Simulation summary

Co2AgAl3 [Cm], at 4.5 GPa by SevenNet-0 (machine-learned potential) => mean atomic volume 13.2 Å³/atom
C54 TiSi2, +3.6% biaxial strain in the (001) plane by DFT-PBE => mean atomic volume 15.1 Å³/atom [experiment: unstrained TiSi2 (Fddd): volume = 14.14 Å³/atom (diffraction)]
Cd2AsCl [P3m1] by DFT-PBEsol => mean atomic volume 28.7 Å³/atom
Sn3GeS4Se4 [P-3m1] by rev-vdW-DF2 => mean atomic volume 23.7 Å³/atom
matlockite-type BaFCl by SevenNet-l3i5 (machine-learned potential) => mean atomic volume 24.3 Å³/atom [experiment: volume = 23.56 Å³/atom (diffraction)]
In2O [Pn-3m] by PBE+D3(BJ) => mean atomic volume 22.1 Å³/atom
TiSn [P-3m1] by PET-OMat-S (machine-learned potential) => mean atomic volume 24.5 Å³/atom
Ta2WMoP4 [Pmm2] by DFT-r2SCAN => mean atomic volume 15.1 Å³/atom
NaAgO2 [C2/m] by PET-OMat-S (machine-learned potential) => mean atomic volume 13.7 Å³/atom
ZrO2 [P42/nmc], +3.6% uniaxial strain along [110] by DFT (LDA) => mean atomic volume 11.0 Å³/atom [experiment: unstrained ZrO2 (P42/nmc): volume = 11.13 Å³/atom (diffraction)]
Sn2SiGeO8 [Pmmm], -1% biaxial strain in the (001) plane by AM05 => mean atomic volume 10.6 Å³/atom
ZnHfO3 [R3c] by DFT-PBE => mean atomic volume 11.7 Å³/atom
demicheleite-(Cl) (BiSCl), +2% uniaxial strain along [010] by PBE+D3(BJ) => mean atomic volume 25.3 Å³/atom [experiment: unstrained BiSCl (Pnma): volume = 25.79 Å³/atom (diffraction)]
MnCl2 [C2/m] by DFT (LDA) => mean atomic volume 20.5 Å³/atom
MgCoSn2H6 [Amm2] by DFT-PBE => mean atomic volume 11.7 Å³/atom
HfZrSi2O8 [I-4m2], -1.5% biaxial strain in the (001) plane by PET-OMAD-S (machine-learned potential) => mean atomic volume 10.6 Å³/atom
SnSi3 [R-3m] by DFT-PBEsol => mean atomic volume 23.3 Å³/atom
β-GeTe by DFT-PBEsol => mean atomic volume 25.7 Å³/atom [experiment: volume = 27.16 Å³/atom (diffraction)]
CdHgSeTe [R3m] by DFT-PBEsol => mean atomic volume 31.5 Å³/atom
LiBiNF [P3m1] by rev-vdW-DF2 => mean atomic volume 16.4 Å³/atom
NaCl-type SnSe, -1.2% biaxial strain in the (110) plane by DFT-PBE => mean atomic volume 27.4 Å³/atom [experiment: unstrained SnSe (Fm-3m): volume = 27.27 Å³/atom (diffraction)]
HfTaNbC3 [P3m1] by rev-vdW-DF2 => mean atomic volume 11.4 Å³/atom
SrCaZr2O6 [P4/mmm] by SevenNet-l3i5+D3(BJ) (machine-learned potential) => mean atomic volume 14.4 Å³/atom
Na3As [P6_3/mmc] by SevenNet-0 (machine-learned potential) => mean atomic volume 25.6 Å³/atom [experiment: volume = 25.17 Å³/atom (diffraction)]
YBi2FeO6 [R3] by PET-OMat-S (machine-learned potential) => mean atomic volume 14.5 Å³/atom
Ti2GeSi3 [P2/c], -2% biaxial strain in the (001) plane by PET-OMat-S (machine-learned potential) => mean atomic volume 14.2 Å³/atom
Si3GeO8 [R-3], +3% biaxial strain in the (0001) plane by CHGNet 0.3.0 (machine-learned potential) => mean atomic volume 8.1 Å³/atom
thortveitite-type In2Ge2O7, -2% uniaxial strain along [010] by PET-OMat-S (machine-learned potential) => mean atomic volume 13.4 Å³/atom [experiment: unstrained In2Ge2O7 (C2/m): volume = 12.54 Å³/atom (diffraction)]
Chevrel-phase Mo6InSe8 [R-3], -1% biaxial strain in the (0001) plane by GFN1-xTB (tight binding) => mean atomic volume 19.6 Å³/atom
3R-MoSSe [R3m], at 1 GPa by PBE+D3(BJ) => mean atomic volume 17.9 Å³/atom
La2FeAlO6 [Fm-3m] by DFT-PBEsol => mean atomic volume 10.7 Å³/atom
Hf5CN4 [R-3m] by SevenNet-0 (machine-learned potential) => mean atomic volume 11.9 Å³/atom